Computed values

crystal, space group, system, experimental value, theory, remark, result
ThAl₃ intermetallic, P6₃/mmc, -, -, PBEsol, -, "C33 157.2 GPa; C44 75.29 GPa; highest phonon frequency at q = 0 for the cell used in the calculation 317.6 1/cm; Poisson's ratio from the Hill-averaged bulk and shear moduli 0.291; vL (polycrystal) 4.885 km s⁻¹; speed of sound (shear waves, polycrystal) 2.651 km s⁻¹"
CaFe2PAs, I4mm, "(100) surface, 5.8 Å film", -, PBE, doubtful, average DOS within approximately ±0.2 eV of the Fermi level 0.976 states/eV per atom
tetragonal zirconium oxysulfide, P4/nmm, "(100) surface, 10.7 Å thick film", -, PBE0, -, IP 6.89 eV
CrTaO4, I41md, -, "CrTaO4 (alloy, P42/mnm): band gap 2.82 eV (UV-vis diffuse reflectance)", PBE, -, calculated Eg 1.19 eV
WO2, Cmcm, "neutral W vacancy, 24-atom cell", -, PBE, -, average DOS within approximately ±0.4 eV of the Fermi level 0.839 states/eV per atom
titanium chromium nitride (Ti₂CrN₃), Immm, -, -, PET-OMat-S (machine-learned potential), -, compression modulus 241 GPa
HgSeTeZn, R3m, "(112̄0) surface, 8.8 Å thick film", -, PBE, -, IP 5.30 eV
yttrium scandium aluminum nitride (YSc₂Al₃N₆), Cm, -, -, PET-MAD-S 1.6 (machine-learned potential), -, atomic volume 10.9 Å³ per atom
AgAl intermetallic, I4₁/amd, "(001) surface, 6.3 Å thick film", -, WC, doubtful: it includes the strain energy of another functional's geometry, E_surf 1.13 J/m²
ordered Ge₁.₅Si₁.₅N₄, Imm2, "neutral silicon vacancy (V_Si) (4-fold site), calculated in a cell of 28 atoms", -, PBE, -, mean outward NN displacement Δr around the defect 0.346 Å; largest displacement of a host atom 0.468 Å
CNNbZr, P4/mmm, "(110) surface, 6.7 Å thick film", -, PBE, doubtful: it includes the strain energy of another functional's geometry, E_surf 1.38 J/m²
ordered Sc₀.₅Al₀.₅N, P4/mmm, -, -, MACE-MPA-0 (machine-learned potential), -, atomic volume 10.2 Å³ per atom
vacancy-ordered double perovskite cesium hexabromoplatinate, -, -, -, SevenNet-0 (machine-learned potential), -, atomic volume 36.8 Å³ per atom
B₄C₂La, Amm2, "carbon-site sulfur (S_C), 1-in-8 replacement", -, PBEsol, doubtful: it includes the strain energy of another functional's geometry, energy of substitution -0.11 eV
ordered Ge₀.₅Si₀.₅O₂, Pmn2₁, "(100) surface, 8.3 Å thick film", -, LDA, doubtful: it includes the strain energy of another functional's geometry, E_surf 2.63 J/m²
strontium copper oxide (SrCu₂O₃), Cmmm, -, -, revPBE, -, average DOS within approximately ±0.2 eV of the Fermi level 0.321 states/eV per atom
NbCoSn intermetallic, I4̄m2, "cobalt-site iron (Fe_Co), biaxial ε∥ = -1.5% on (001), doping level 1/8", -, SevenNet-l3i5+D3(BJ) (machine-learned potential), -, energy of substitution 0.51 eV
magnesium gallium aluminum oxide (Mg₂Ga₃AlO₈), Imm2, "neutral magnesium vacancy (V_Mg), 28-atom cell, μi = μi(pure element)", -, LDA, -, formation enthalpy 9.46 eV
barium calcium fluoride (Ba₂CaF₆), P3̄m1, "(112̄0) surface, 8.5 Å thick film", -, PBEsol, -, calculated Eg 5.72 eV
ordered Sn₀.₁₂₅Si₀.₃₇₅Ge₀.₅, P1, "germanium-site bismuth (Bi_Ge) (site 1 of 4), 1-in-16 replacement", -, PBEsol, -, energy of substitution 1.22 eV
bcc niobium, -, "(110) surface, 9.2 Å thick film", -, LDA, -, average DOS within approximately ±0.2 eV of the Fermi level 1.221 states/eV per atom
Pt3TeSe5, P3m1, -, -, PBE+D3(BJ), -, cell parameter a 3.826 Å; cell parameter along the c axis 14.51 Å
β-Si3N4, P63/m, "(0001) surface, 4.4 Å film", "Si3N4 (phase not stated): mean surface energy 1.8 J/m² (powder, clean, not oxidised)", PBE, doubtful: it includes the strain energy of another functional's geometry, E_surf 2.83 J/m²
C₃GeSn₂Zr₂, Cmm2, -, -, PBE, -, calculated Eg 0.00 eV